First-principles data

1. magnesium germanium nitride (MgGeN2) (R3m, No. 160): PET-OMAD-S (machine-learned potential) c44 51.34 GPa
2. Co7Cu3 (Amm2), -1% uniaxial strain along [010]: DFT-PBEsol mean atomic volume 10.6 Å^3/atom
3. GeSb2Se4 (I-4m2, No. 119): r2SCAN+rVV10 (remark: doubtful: it includes the strain energy of another functional's geometry) formation energy from the elements -0.16 eV atom⁻¹
4. CdCoF4 (Cmmm, No. 65), spins alternating (110) planes: rSCAN (remark: doubtful: it includes the strain energy of another functional's geometry) total energy with respect to the ferromagnetically initialised solution -2.83 meV per Co atom
5. Cd2Sn3O8 (C2/m, No. 12): MACE-MPA-0 (machine-learned potential) formation energy from the elements -1.63 eV atom⁻¹
6. Ga4PSb2As (Pm, No. 6): DFT-PBEsol G_VRH 37.76 GPa, Hill-averaged Young's modulus 93.89 GPa, Poisson's ratio (Voigt–Reuss–Hill average) 0.243, empirical-model Hv 5.702 GPa, vL (polycrystal) 4.590 km s⁻¹, polycrystalline transverse sound velocity 2.674 km s⁻¹
7. NbWSe4 (P-6m2, No. 187), +3.6% biaxial strain in the (0001) plane: rev-vdW-DF2 density of states N(E) averaged over approximately EF ± 0.2 eV 0.514 states/eV per atom, E_strain 33.07 meV/atom, average in-plane normal stress (+ tensile, − compressive) 6.377 GPa
8. SrAl2TiO6 (R32, No. 155): DFT-PBEsol mean atomic volume 10.0 Å^3/atom
9. ZrNbTi2O8 (C222, No. 21): DFT-PBE formation energy from the elements -3.02 eV atom⁻¹
10. 10H-SiC (P3m1), -2.4% uniaxial strain along [0001]: EDIP (force field) E_strain 7.670 meV/atom, uniaxial stress (+ tensile, − compressive) -9.839 GPa
11. SiGe (Pmma, No. 51), +3.6% shear strain between [010] and [100]: GFN1-xTB (tight binding) (remark: without LO-TO splitting) maximum zone-center phonon frequency (no LO-TO splitting) 434 1/cm; vs experiment: Si0.5Ge0.5 (diamond-type random alloy, Fd-3m): highest zone-centre phonon 490 cm⁻¹ (film, 300 K, Raman scattering)
12. ZrSn3C4 (P-43m, No. 215), +1% uniaxial strain along [001]: HSE06@PBE theoretical Eg (direct) 3.044 eV
13. InAlPAs (Cc, No. 9): B3PW91 theoretical band gap 2.47 eV
14. BaPI (Cc, No. 9): DFT-PBEsol (remark: without LO-TO splitting) maximum zone-center phonon frequency (no LO-TO splitting) 202 1/cm
15. HfTaNbC3 (I4mm, No. 107): rVV10 (remark: doubtful: it includes the strain energy of another functional's geometry) formation energy from the elements -0.69 eV atom⁻¹
16. NbWMo2S8 (Pmm2, No. 25), at 3 GPa: PBE+D3(BJ) first-shell S bond distance (max.) 2.431 Å, volume strain εV -4.498 %
17. Co2Pt3Si10 (I4/mmm, No. 139): DFT-PBEsol density of states N(E) averaged over approximately EF ± 0.4 eV 0.182 states/eV per atom
18. BiSb3SeTe5 (Cm, No. 8), -3% biaxial strain in the (001) plane, other dimensions held: r2SCAN+D3(BJ) avg. NN distance rNN 2.984 Å, minimum first-shell distance around Te 2.955 Å, first-shell Te bond distance (max.) 3.200 Å
19. Nd11Mn4In9 (Cmmm, No. 65): DFT-PBE mean atomic volume 26.8 Å^3/atom
20. Mg3CdO4 (Cm, No. 8): DFT (LDA) harmonic average of the effective mass of holes over crystal directions 2.122 m0
21. WMoS4, 2D sheet, +3% biaxial strain in its plane: HSE06@PBE theoretical band gap 1.79 eV
22. cubic potassium hexafluorosilicate (Fm-3m, No. 225): SCAN electron effective mass m* 0.56 m0
23. ZrTiN2Cl2 (Pmm2, No. 25): PET-OMAD-S+D3(BJ) (machine-learned potential) formation energy from the elements -1.78 eV atom⁻¹
24. wurtzite gallium phosphide: LAK mean atomic volume 21.0 Å^3/atom; vs experiment: GaP (F-43m): volume 20.24 Å³/atom (diffraction)
25. GaAl3O6 (R3), +3% uniaxial strain along [0001], other dimensions held: PET-MAD-S 1.6 (machine-learned potential) E_strain 10.57 meV/atom, uniaxial stress (+ tensile, − compressive) 12.51 GPa
26. Sr2Mg2CoF10 (C2/m, No. 12): PBE+U magnetic moment 0.00 μ_B/atom
27. Na2MnZnBi2 (P-4m2, No. 115): DFT-PBE (remark: doubtful) density of states N(E) averaged over approximately EF ± 0.4 eV 0.095 states/eV per atom
28. TaWMoN3 (P-6m2, No. 187): DFT-PBE density of states N(E) averaged over approximately EF ± 0.4 eV 0.441 states/eV per atom
29. wurtzite cadmium sulfide: DFT-PBEsol cell length a 4.124 Å, lattice constant c 6.710 Å, ρ_calc 4.855 g/cm^3, avg. NN distance rNN 2.521 Å, minimum Cd–neighbor distance d_min 2.521 Å; vs experiment: a = 4.136, c = 6.713 Å (hexagonal), density 4.82 g/cm³ (greenockite, hexagonal)
30. TaNbO5 (I4mm, No. 107), at 8 GPa: DFT-PBEsol theoretical band gap 1.44 eV
31. HfSi3C4 (P3m1, No. 156), at 3 GPa: DFT-PBE mean atomic volume 11.7 Å^3/atom
32. Mg3CdHg2Te6 (Pm, No. 6): PW91 harmonic average of the effective mass of holes over crystal directions 0.141 m0